{"formula": "monoclinic Ge2Si", "sg": "Pm", "case": "Ga substitutional on Si (GaSi) (site 2 of 4), on 1 of 8 sublattice sites", "xc": "r²SCAN", "a-axis lattice constant [Å]": 5.590, "lattice constant b [Å]": 3.954, "unit-cell parameter c [Å]": 11.91, "mean dopant–neighbour distance over the 4 closest atoms [Å]": 2.422, "change in average atomic volume [%]": 0.760}
{"formula": "magnesia", "measured": "a = 4.216 Å (rocksalt, bulk crystal), density = 3.58 g/cm³ (magnesia)", "xc": "PBE", "a-axis lattice constant [Å]": 4.254, "crystal density [g/cm^3]": 3.479, "average distance from each atom to its closest neighbor [Å]": 2.127, "separation of the closest pair of atoms [Å]": 2.127}
{"formula": "Ge4SSeTe2", "sg": "Pm", "xc": "PBEsol", "a-axis lattice constant [Å]": 4.145, "lattice constant b [Å]": 4.016, "unit-cell parameter c [Å]": 11.48}
{"formula": "rhombohedral InGaS2", "sg": "R3m", "xc": "PBE+D3(BJ)", "a-axis lattice constant [Å]": 3.726, "unit-cell parameter c [Å]": 23.65, "crystal density [g/cm^3]": 4.358, "average distance from each atom to its closest neighbor [Å]": 2.442, "mean interlayer spacing ⟨d⟩ [Å]": 7.883}
{"formula": "triclinic Cd3In2SnO8", "sg": "P1", "case": "Ga substitutional on In (GaIn) (7-fold site), on 1 of 4 sublattice sites", "xc": "PBEsol", "a-axis lattice constant [Å]": 3.391, "lattice constant b [Å]": 6.386, "unit-cell parameter c [Å]": 9.222, "mean dopant–neighbour distance over the 7 closest atoms [Å]": 2.324, "change in average atomic volume [%]": -2.614}
{"formula": "A15 Nb3Al", "sg": "Pm-3n", "case": "W substituting for Nb, 1 in 24", "xc": "r²SCAN", "a-axis lattice constant [Å]": 5.169, "mean dopant–neighbour distance over the 14 closest atoms [Å]": 2.973, "change in average atomic volume [%]": -0.521}
{"formula": "monoclinic Hf5C2N3", "sg": "C2/m", "xc": "PBEsol", "a-axis lattice constant [Å]": 10.66, "lattice constant b [Å]": 3.216, "unit-cell parameter c [Å]": 7.875, "conventional-cell β [deg]": 119.6}
{"formula": "rock-salt ZrN", "sg": "Fm-3m", "measured": "a = 4.56 Å (cubic, 298 K), density = 7.32 g/cm³ (cubic, 293 K)", "xc": "PBE", "a-axis lattice constant [Å]": 4.600, "crystal density [g/cm^3]": 7.179, "average distance from each atom to its closest neighbor [Å]": 2.300, "separation of the closest pair of atoms [Å]": 2.300}
{"formula": "In4O3Te3", "sg": "Cm", "xc": "PBEsol", "a-axis lattice constant [Å]": 13.74, "lattice constant b [Å]": 4.173, "unit-cell parameter c [Å]": 7.957, "crystal density [g/cm^3]": 6.493, "average distance from each atom to its closest neighbor [Å]": 2.342, "conventional-cell β [deg]": 93.52}
{"formula": "molybdenite (molybdenum disulphide)", "sg": "P63/mmc", "case": "Sc substitutional on Mo (ScMo), on 1 of 8 sublattice sites", "xc": "PBE+D3(BJ)", "a-axis lattice constant [Å]": 3.199, "unit-cell parameter c [Å]": 11.93, "mean dopant–neighbour distance over the 6 closest atoms [Å]": 2.479, "change in average atomic volume [%]": 2.091}
{"formula": "Zr2Si", "sg": "I4/mcm", "case": "Zn substituting for Si, 1 in 8", "xc": "PBEsol", "a-axis lattice constant [Å]": 6.546, "unit-cell parameter c [Å]": 5.288, "mean dopant–neighbour distance over the 10 closest atoms [Å]": 2.785, "change in average atomic volume [%]": 0.373}
{"formula": "tetragonal ScTaPd6", "sg": "P4/mmm", "case": "Zr substitutional on Sc (ZrSc), on 1 of 4 sublattice sites", "xc": "PBEsol", "a-axis lattice constant [Å]": 3.923, "unit-cell parameter c [Å]": 7.879, "mean dopant–neighbour distance over the 12 closest atoms [Å]": 2.800, "change in average atomic volume [%]": 0.351}
{"formula": "hexagonal boron nitride", "sg": "P-6m2", "case": "C substitutional on N (CN) (site 1 of 2), 12.5% C doping", "xc": "r2SCAN+rVV10", "a-axis lattice constant [Å]": 2.527, "unit-cell parameter c [Å]": 6.438, "mean dopant–neighbour distance over the 3 closest atoms [Å]": 1.496, "change in average atomic volume [%]": 1.855}
{"formula": "MnTiO3", "sg": "R3c", "measured": "a = 5.205, c = 13.699 Å (II, 298 K)", "xc": "PBEsol", "a-axis lattice constant [Å]": 5.104, "unit-cell parameter c [Å]": 13.82}
{"formula": "rhombohedral BST50", "sg": "R3m", "case": "Bi substitutional on Ti (BiTi) (site 2 of 2), 25% Bi doping", "xc": "PBEsol", "a-axis lattice constant [Å]": 5.698, "unit-cell parameter c [Å]": 14.16, "mean dopant–neighbour distance over the 6 closest atoms [Å]": 2.200, "change in average atomic volume [%]": 7.510}
{"formula": "Cd2HgZnTe4", "sg": "I-4", "case": "Bi substituting for Hg, 1 in 4", "xc": "PBE", "a-axis lattice constant [Å]": 6.570, "unit-cell parameter c [Å]": 13.15, "mean dopant–neighbour distance over the 4 closest atoms [Å]": 3.066, "change in average atomic volume [%]": 2.628}
{"formula": "rhombohedral In2CS", "sg": "R3m", "xc": "PBE", "a-axis lattice constant [Å]": 3.840, "unit-cell parameter c [Å]": 20.11}
{"formula": "CdHgZn2S4", "sg": "R3m", "case": "Sb substituting for S (next to 3 Hg and 1 Zn), 1 in 16", "xc": "PBEsol", "a-axis lattice constant [Å]": 3.950, "unit-cell parameter c [Å]": 39.94, "mean dopant–neighbour distance over the 4 closest atoms [Å]": 2.629, "change in average atomic volume [%]": 1.922}
{"formula": "Ag4PdCuSn2", "sg": "Pm", "xc": "PBEsol", "a-axis lattice constant [Å]": 4.995, "lattice constant b [Å]": 4.632, "unit-cell parameter c [Å]": 5.872}
{"formula": "CsCl-type TiFe", "case": "Co substitutional on Fe (CoFe), 6.25% Co doping", "xc": "PBEsol", "a-axis lattice constant [Å]": 2.921, "mean dopant–neighbour distance over the 8 closest atoms [Å]": 2.541, "change in average atomic volume [%]": 0.091}
{"formula": "In3As2Sb", "sg": "Pm", "xc": "PBE", "a-axis lattice constant [Å]": 7.763, "lattice constant b [Å]": 4.485, "unit-cell parameter c [Å]": 10.97}
{"formula": "ScAl3O6", "sg": "R3", "case": "Ti substituting for Sc, 1 in 4", "xc": "PBE", "a-axis lattice constant [Å]": 4.948, "unit-cell parameter c [Å]": 13.36, "mean dopant–neighbour distance over the 6 closest atoms [Å]": 2.078, "change in average atomic volume [%]": -0.430}
{"formula": "W2MoSi6", "sg": "C222", "xc": "PBEsol", "a-axis lattice constant [Å]": 4.573, "lattice constant b [Å]": 7.929, "unit-cell parameter c [Å]": 6.591, "crystal density [g/cm^3]": 8.784, "average distance from each atom to its closest neighbor [Å]": 2.555, "average bond length from Si to its 10 closest atoms [Å]": 2.609}
{"formula": "orthorhombic Sr3GaP3", "sg": "Cmce", "measured": "a = 18.786, b = 6.387, c = 12.403 Å (single crystal, 200 K, single-crystal X-ray diffraction, on the paper's own axes)", "xc": "PBEsol", "a-axis lattice constant [Å]": 18.63, "lattice constant b [Å]": 6.345, "unit-cell parameter c [Å]": 12.31}